- Ag$_2$CaBr$_4$ [C2/m, monoclinic]: GGA-PBEsol bulk modulus 22 GPa
- ordered Mg$_{0.5}$Zn$_{0.5}$Se [P3m1, trigonal], +3% uniaxial strain along [0001]: HSE06@PBE calculated smallest direct gap 2.512 eV
- TlGaSeTe [R3m]: r2SCAN+D3(BJ) shear modulus (Hill average) 13.80 GPa, Young's modulus (Hill average) 34.91 GPa, elastic constant C11 62.63 GPa, elastic constant C12 19.04 GPa, elastic constant C13 12.05 GPa, elastic constant C33 29.28 GPa
- C$_2$H$_3$P [Cmc2$_1$, orthorhombic], at 4.5 GPa: vdW-DF3-opt2 (remark: without LO-TO splitting) top optical phonon 2923 cm⁻¹
- Ba$_2$TiSnO$_6$ [P4/mmm, tetragonal], +5.4% shear strain between [001] and [110]: r²SCAN mean electron mass 0.40 electron masses
- Nb$_4$Si$_3$ [I4/mmm, tetragonal]: PET-OMat-S (machine-learned potential) volume 16.3 Å³ per atom
- anatase titanium(IV) oxide: WC calculated smallest direct gap 2.428 eV [lab value: smallest direct gap = 3.98 eV (anatase, experiment quoted from earlier work)]
- RbKMg$_2$BiSb [Pmm2, orthorhombic]: SevenNet-0 (machine-learned potential) volume 35.7 Å³ per atom
- YPd$_5$Se [P4/mmm, tetragonal]: revTPSS energy of formation -0.55 eV per atom
- ZrPt$_5$Co$_2$ [I4/mmm, tetragonal]: GGA-PBEsol bulk modulus 245 GPa
- MgMn$_3$Hg$_2$Te$_6$ [C2, monoclinic]: PBEsol+DMFT calculated band gap 1.16 eV
- RbAgC$_2$ [P4$_2$/mmc, tetragonal], on the lattice of CsAgC2: GGA-PBEsol bulk modulus 21 GPa
- CuAgAl$_2$Te$_4$ [P1, triclinic]: SCAN0 calculated smallest direct gap 1.599 eV
- PtCu$_3$ [Pmm2, orthorhombic]: revTPSS (remark: doubtful) mean Fermi velocity 6.430 10⁵ m/s
- InAl4NP4 [R3m]: HSE calculated band gap 0.50 eV
- LuFeGe$_2$ [Cmcm, orthorhombic], -4.5% biaxial strain in the (001) plane: HSE volume 16.7 Å³ per atom
- AsN$_2$F$_5$ [Immm, orthorhombic]: r2SCAN+D3(BJ) energy of formation -1.64 eV per atom
- LuCr$_4$Cu$_3$O$_{12}$ [Im-3, cubic]: HSE (remark: doubtful) largest spin moment on one atom 2.267 μB
- TiFeNiAl [F-43m, cubic]: WC (remark: doubtful) largest spin moment on one atom 0.400 μB
- Y$_2$Mn$_3$FeSi$_4$ [P-4m2, tetragonal], +4.5% shear strain between [001] and [110]: PET-OMat-S (machine-learned potential) energy relative to the unstrained cell 8.342 meV/atom, shear stress 3.841 GPa
- FrRbK$_2$Cl$_4$ [P2/m, monoclinic]: PET-MAD-S 1.6 (machine-learned potential) lowest optical phonon at the zone centre (negative if imaginary) 39.60 cm⁻¹
- LiAgIn$_2$Sn$_2$Se$_8$ [Imm2, orthorhombic]: r²SCAN volume 25.8 Å³ per atom
- Sr2PbB3P3O15 [C2], +3% uniaxial strain along [100]: vdW-DF calculated smallest direct gap 5.106 eV
- Ca$_2$TeF$_2$ [P-3m1, trigonal]: TASK calculated band gap 3.57 eV
- Zr$_2$TiPt$_4$Si$_4$ [Immm, orthorhombic], +2.4% uniaxial strain along [010]: r2SCAN+SOC density of states within about 0.4 eV of the Fermi level 0.354 states/eV per atom
- LuSe$_5$ [Cmcm, orthorhombic], at 3 GPa: HSE06+D3(BJ) calculated band gap 0.00 eV
- Zr$_3$Ir [Pm-3n, cubic]: LAK energy of formation -0.46 eV per atom
- VCu$_2$Ge [I4/mmm, tetragonal], -1% uniaxial strain along [110]: MS-PBEl density of states within about 0.2 eV of the Fermi level 0.825 states/eV per atom, mean Fermi velocity 3.562 10⁵ m/s
- zinc orthogermanate (Zn$_2$GeO$_4$) [R-3, rhombohedral]: B3LYP (remark: without LO-TO splitting) top optical phonon 784 cm⁻¹ [lab value: highest zone-centre phonon = 802 cm⁻¹ (micro-Raman)]
- Fe$_2$Co$_5$Ni [I4/mmm, tetragonal], -1% uniaxial strain along [001]: DFT-LDA calculated band gap 0.00 eV
- Mn4Pd5 [I4/mmm]: r²SCAN (remark: not the ground state) density of states within about 0.2 eV of the Fermi level 0.333 states/eV per atom, spin polarisation near the Fermi level -20.52 %, largest spin moment on one atom 4.226 μB
- Mg$_3$Zn$_2$CdS$_3$Se$_3$ [Cm, monoclinic]: mBJ hole mass (harmonic mean over directions) 0.688 m_e